DFT results

formula  space group  observed  functional  theoretical least direct gap [eV]
gallium aluminum oxide GaAlO$_{3}$  #148  GaAlO3 (alloy, R-3c): band gap 6.45 eV (film, XPS energy-loss onset)  HSE06 hybrid DFT  6.18